{"formula": "Fe3Co3Ge2", "sg": "Pmmm", "xc": "DFT-r2SCAN", "calculated band gap E_g [eV]": 0.0}
{"formula": "AgMg2InS4", "sg": "Pmn21", "xc": "DFT-HSE06", "calculated band gap E_g [eV]": 2.9}
{"formula": "thallium cadmium triiodide (TlCdI3)", "sg": "Pnma", "xc": "DFT-r2SCAN", "calculated band gap E_g [eV]": 2.6}
{"formula": "Ti2Ga2Mg2O9", "sg": "P-3c1", "case": "no spin", "xc": "DFT-HSE06", "calculated band gap E_g [eV]": 4.5}
{"formula": "WHf3Sr24O32", "sg": "P4/mmm", "xc": "DFT-HSE06", "calculated band gap E_g [eV]": 1.6}
{"formula": "Bi2TlAu2", "sg": "C2/m", "xc": "r2SCAN+rVV10", "calculated band gap E_g [eV]": 0.0}
{"formula": "Pb2SeS", "sg": "R-3m", "xc": "evGW0", "calculated band gap E_g [eV]": 0.9, "experiment": "PbS0.5Se0.5 (alloy, Fm-3m): band gap 0.33 eV (300 K)"}
{"formula": "Zn3HgTe4", "sg": "Pmn21", "xc": "HSE06 with spin-orbit coupling", "calculated band gap E_g [eV]": 1.4}
{"formula": "Sn7AlO16", "sg": "Immm", "xc": "r2SCANh", "calculated band gap E_g [eV]": 0.4}
{"formula": "lutetium hafnate (Lu2Hf2O7)", "sg": "C2/m", "xc": "DD-r2SCANH with spin-orbit coupling", "calculated band gap E_g [eV]": 7.1}
{"formula": "Ge2As2Te5", "sg": "P-3m1", "xc": "DFT-HSE06", "calculated band gap E_g [eV]": 0.4}
{"formula": "Pr3BiO4Br4", "sg": "P4mm", "xc": "DFT-HSE06", "remark": "4f levels left out", "calculated band gap E_g [eV]": 4.4}